First-principles data

- Ga5P3As2 [R3m], -3% uniaxial strain along [1-100]: GGA-PBE computed direct band gap 0.702 eV [observed: GaP0.6As0.4 (alloy, F-43m): smallest direct gap = 2.16 eV (polycrystal, 1e+17 carriers per cm³, 300 K, electroreflectance)]
- Mg2Cd4S3Se3 [P3m1], P = 6 GPa: r²SCAN conduction-band effective mass 0.19 m0
- TaSiC2 [P-4m2]: GGA-PBE cell volume per atom 12.5 Å^3/atom
- SiC [Pmm2], +3% biaxial strain in the (100) plane: GGA-PBEsol density of electronic states g(E) within roughly 0.4 eV on either side of the Fermi level 0.148 states/eV per atom, average in-plane normal stress (+ tensile, − compressive) 11.75 GPa
- rhombohedral cesium germanium bromide: GGA-PBEsol C33 21.81 GPa, C44 11.69 GPa, Poisson's ratio νH in the Hill approximation 0.206, polycrystalline longitudinal sound velocity 2.584 km/s, transverse wave speed cT in a polycrystalline solid 1.572 km/s, Debye temperature (elastic) 161.3 K
- Ti2Ga [P63/mmc], at 2.5 GPa: GGA-PBEsol cell volume per atom 15.3 Å^3/atom [observed: Ti2Ga (P63/mmc) at ambient pressure: volume = 16.15 Å³/atom (diffraction)]
- CaCeCo2O6 [R32], P = 2 GPa: GGA-PBEsol computed direct band gap 0.347 eV
- Li2Sn2O5 [Ccc2]: SevenNet-l3i5 (machine-learned potential) minimum optical phonon frequency ω_min at the Γ point (imaginary modes negative) 57.43 cm-1
- Bi3SbTe6, sheet: PBE+D3 conduction-band effective mass 0.09 m0
- LiBiCl4 [C2/m]: SevenNet-l3i5+D3(BJ) (machine-learned potential) ΔEf -1.37 eV per atom
- L12 FeCu3: r²SCAN (remark: not the ground state) density of electronic states g(E) within roughly 0.2 eV on either side of the Fermi level 1.138 states/eV per atom, average Fermi velocity 2.441 10⁵ m/s, spin polarisation in the vicinity of the Fermi level -72.89 %, largest atomic spin magnetic moment 3.007 Bohr magnetons
- ZrCr2N3 [I4/mmm]: r²SCAN (remark: not the ground state) density of electronic states g(E) within roughly 0.2 eV on either side of the Fermi level 0.230 states/eV per atom, spin polarisation in the vicinity of the Fermi level 8.43 %, largest atomic spin magnetic moment 2.419 Bohr magnetons
- TiO2 (titanium dioxide) [Pnma], under +0.75% shear between [100] and [001]: r²SCAN computed electronic band gap 3.56 eV [observed: unstrained TiO2 (phase not stated): band gap = 3.0 eV (bulk)]
- TiSSe [P3m1], keeping the HfSSe lattice: HSE06 computed electronic band gap 0.87 eV
- In3GaTe2Se2, sheet, -2% uniaxial strain in its plane, at right angles to a shortest lattice vector: GGA-PBEsol lateral strain ε_lat (in-plane) 0.565 %
- ordered Ge0.1Si0.9 [Cm]: SevenNet-l3i5 (machine-learned potential) cell volume per atom 20.7 Å^3/atom